DFT results

According to HSE12s, CaY$_{2}$AlO [P4/mmm, No. 123] has a N(E) within ~0.2 eV of E$_{F}$ of 0.352 states/eV per atom, a Voigt–Reuss–Hill shear modulus of 58.06 GPa, an E$_{VRH}$ of 139.7 GPa, an elastic tensor component C$_{11}$ of 155.4 GPa, an elastic tensor component C$_{12}$ of 53.06 GPa and an elastic tensor component C$_{13}$ of 39.03 GPa.
At the TM level, Mn2Pb [P63/mmc] shows a theoretical bandgap energy of 0.00 eV.
At the optB86b-vdW+U level, BeZnSe$_{2}$ [Pna2$_{1}$, No. 33] shows a theoretical minimum direct band gap of 2.654 eV.
According to DFT-PBEsol, VGeO$_{4}$ [I-4, No. 82] has a net magnetization of 0.17 μ_B/atom.
According to DFT-PBEsol, KRhS$_{2}$ [P-3m1, No. 164] has an E$_{f}$ of -0.84 eV per atom.
According to SevenNet-0 (machine-learned potential), BaRh$_{3}$B$_{2}$ [P6/mmm, No. 191] ((0001)-plane biaxial strain: -1%) has a lowest optical-branch frequency at the BZ center (negative for an imaginary mode) of 65.44 1/cm.
In experiments on unstrained MnWO4 (P2/c), the highest zone-centre phonon is 885 cm⁻¹ (Raman and IR spectroscopy). According to DFT-HSE06, MnWO4 [P-1] (on the lattice of CuWO4) (remark: without LO-TO splitting) has a highest optical phonon frequency at Γ of 959 1/cm.
According to DFT-r2SCAN, HfIrAuIn [F-43m, No. 216] has an E$_{f}$ of -0.49 eV per atom.
At the MS1 level, ZrMo2Si6 [C222] shows an E$_{f}$ of -0.31 eV per atom.
According to r2SCAN+D3(BJ), HfZr4S3Se7 [P3m1] (+3% uniaxial strain along [11-20]) has a lowest optical-branch frequency at the BZ center (negative for an imaginary mode) of 12.94 1/cm.
According to PBE0, CaGeF$_{6}$ [R-3m, No. 166] has a theoretical bandgap energy of 8.95 eV.
According to DFT-HSE06, Ca$_{2}$VO$_{3}$ [Immm, No. 71] (uniaxially strained by +1.6% along [010], zero transverse strain) has an average distance from each atom to its closest neighbor of 2.260 angstrom, a shortest center-to-vertex distance in the O coordination polyhedron of 2.220 angstrom and a distance from oxygen to the furthest atom in its first coordination sphere of 2.402 angstrom.
At the DFT-r2SCAN level, Mg$_{2}$Cu$_{3}$Si [R-3m, No. 166] shows a lowest optical-branch frequency at the BZ center (negative for an imaginary mode) of 107.9 1/cm.
At the DFT-r2SCAN level, Sr$_{2}$AlO$_{3}$H [I4mm, No. 107] ((110)-plane biaxial strain: +1.5%) shows a volume per atom of 13.3 Å³/atom.
In the lab, AgCN (R3m) shows a highest zone-centre phonon of 2164 cm⁻¹ (powder, infrared spectroscopy). At the DFT (LDA) level, silver cyanide [R3m, No. 160] (remark: doubtful: it relaxed to a cell whose proportions differ from the given one's by over 8%; without LO-TO splitting) shows a highest optical phonon frequency at Γ of 2175 1/cm.
At the DFT (LDA) level, Sb2OSeS [P1] shows an E$_{f}$ of -0.61 eV per atom.
At the evGW@r2SCAN level, CsKTe [F-43m, No. 216] shows a theoretical bandgap energy of 3.73 eV.
At the PET-OMAD-S (machine-learned potential) level, Y$_{3}$ScS$_{4}$ [Pm-3m, No. 221] shows a Voigt–Reuss–Hill shear modulus of 43.52 GPa, an E$_{VRH}$ of 114.2 GPa, an ω$_{max}$(Γ) of the simulation cell of 321.3 1/cm, an energy relative to the composition-weighted average of YS and ScS in their Fm-3m forms of 26.21 meV atom⁻¹, a Hill-averaged Poisson ratio of 0.311 and a polycrystalline P-wave velocity of 5.845 km/s.
At the r2SCAN+SOC level, InBiO4 [P2/c] shows a theoretical bandgap energy of 0.26 eV.
At the rev-vdW-DF2 level, CdSnAsSb [Cm, No. 8] shows a theoretical bandgap energy of 0.00 eV.
Measurements on SrCaC2O6 (Pmc21) find a volume of 12.24 Å³/atom (diffraction). At the DFT-PBEsol level, SrCaC2O6 [R-3] shows a volume per atom of 13.2 Å³/atom.
Measurements on SrHfO3 (orthorhombic perovskite, Pnma) find a density of 7.6 g/cm³. At the DFT-r2SCAN level, tetragonal perovskite strontium hafnate shows an a-axis lattice constant of 5.743 angstrom, a unit-cell edge length c of 8.294 angstrom, a mass density of 7.628 g cm⁻³, an average distance from each atom to its closest neighbor of 2.183 angstrom, a shortest center-to-vertex distance in the Hf coordination polyhedron of 2.074 angstrom and a distance from hafnium to the furthest atom in its first coordination sphere of 2.077 angstrom.
According to DFT-PBEsol, ScCuMnGe$_{2}$ [I-4m2, No. 119] has a mass density of 6.604 g cm⁻³, an average distance from each atom to its closest neighbor of 2.509 angstrom, an a-axis lattice constant of 3.833 angstrom, a unit-cell edge length c of 10.57 angstrom and a mean bond length between the Sc site and its 16 nearest neighbours of 3.115 angstrom.
At the PET-MAD-S 1.6 (machine-learned potential) level, L10 PtPd shows a volume per atom of 15.1 Å³/atom.